In the lab, MnReO4 (P2/c) shows a = 4.802, b = 5.632, c = 5.08 Å (single crystal, single-crystal X-ray diffraction, on the paper's own axes). wolframite-type MnReO₄ was studied in PBE+U, where its lattice constant a equals 4.834 Å, its b-axis lattice constant equals 5.722 Å, its unit-cell edge length c equals 5.163 Å and its lattice parameter β (conventional cell) equals 93.00 deg. When CaO (phase not stated) at ambient pressure is measured, the electron mass is 0.68 m_e (700 to 800 K, polaron, Hall mobility). rock-salt CaO [Fm-3m] (at 0.5 GPa) was studied in PW91, where its conduction-band effective mass equals 0.58 m₀. Within MACE-MPA-0 (machine-learned potential), InAgO [Cmme] is found to have a V/N of 20 A^3/atom. Experiment gives AgInS2 (R-3m) a volume of 19.76 Å³/atom (diffraction). Within DFT-PBEsol, AgInS₂ [P6₃/mmc] is found to have a V/N of 19 A^3/atom. Within DFT-PBE, ordered Sn₀.₁₂₅Si₀.₈₇₅ [P-43m] (at the lattice parameters of GeSi₇) (remark: doubtful: the gap is so narrow that the bands may be crossed or inverted) is found to have a theoretical Eg of 0.1 eV. Within optB86b-vdW, LiZnAuSn [F-43m] (under 6 GPa pressure) is found to have a DOS within ~0.2 eV of EF of 0.226 states/eV per atom and an average band velocity magnitude at EF of 10.81 10⁵ m/s. Zn8S5Se3 [P3m1] (-1% uniaxial strain along [1-100]) was studied in PET-OMat-S (machine-learned potential), where its V/N equals 21 A^3/atom. Li2MgCd [P63/mmc] was studied in DFT-PBEsol, where its formation enthalpy equals -0.1 eV/atom. Within DFT-PBEsol, Li₂SbPO₆ [R-3] is found to have a formation enthalpy of -1.8 eV/atom. Co₃PtSi₄ [R3] (+2.25% shear, axes [11-20] and [0001]) was studied in DFT-r2SCAN, where its DOS within ~0.2 eV of EF equals 0.415 states/eV per atom. In the lab, unstrained BN (hexagonal, AA' stacking, P63/mmc) shows a highest zone-centre phonon of 1366 cm⁻¹ (Raman spectroscopy). h-BN (-2.4% [1-100] uniaxial strain) was studied in rev-vdW-DF2 (remark: without LO-TO splitting), where its ω_max(Γ) equals 1412 cm-1. Within HSE03, ordered SnS₀.₅Se₁.₅ [P3m1] is found to have a theoretical Eg of 1.0 eV. Within DFT-PBEsol, NbSi₄C₃Ge₂ [P3m1] (under 3 GPa pressure) is found to have a V/N of 13 A^3/atom. An atomically thin sheet of GeSe (at the lattice parameters of GeS) was studied in HSE06@PBE, where its theoretical Eg equals 0.4 eV. Within DFT-PBE, a sheet of PtSe2 (-2% biaxial strain in its plane) is found to have an electron affinity of 4.3 eV. Ni₃Ag₂CuSn₂ [Pm] (ε_biax = +1.5% in the (010) plane, all other strains zero) was studied in DFT-PBEsol, where its mean nearest-neighbour (NN) spacing equals 2.590 Å, its minimum first-shell distance around Cu equals 2.600 Å and its distance from copper to the furthest atom in its first coordination sphere equals 2.852 Å. Within DFT-PBEsol, NiRhAl₂ [P4/mmm] is found to have a DOS within ~0.2 eV of EF of 0.414 states/eV per atom, an average band velocity magnitude at EF of 4.836 10⁵ m/s, a GH of 85.83 GPa, an isotropic Young's modulus in the Voigt–Reuss–Hill (VRH) scheme of 223.9 GPa, a c11 of 265.6 GPa and a c12 of 146.3 GPa. Within DFT-r2SCAN, Pb2CGe [P3m1] is found to have a DOS within ~0.4 eV of EF of 0.354 states/eV per atom. rutile SnO2 [P42/mnm] was studied in DFT (LDA), where its hole effective mass (harmonic mean over directions) equals 1.400 m₀. ordered Cd₀.₈Zn₀.₂Te [Imm2] ((001) plane strained biaxially by -3%) was studied in PET-OMAD-S (machine-learned potential), where its strain energy per atom equals 8.278 meV per atom and its ⟨σ∥⟩ (tension positive) equals -1.340 GPa. Within revTPSS, Ti2Rh [I4/mcm] is found to have a DOS within ~0.2 eV of EF of 1.742 states/eV per atom. Within DFT-PBE, LuNbO4 [P21] is found to have a formation enthalpy of -3.1 eV/atom. Within DFT-PBE, Hf₂ZrTi₂N₅ [Imm2] ((100) plane strained biaxially by +0.8%) is found to have a V/N of 11 A^3/atom. Within DFT-PBE, a sheet of InGaSSe (+1% uniaxial strain along a shortest lattice vector) (remark: doubtful) is found to have an IP of 6.0 eV.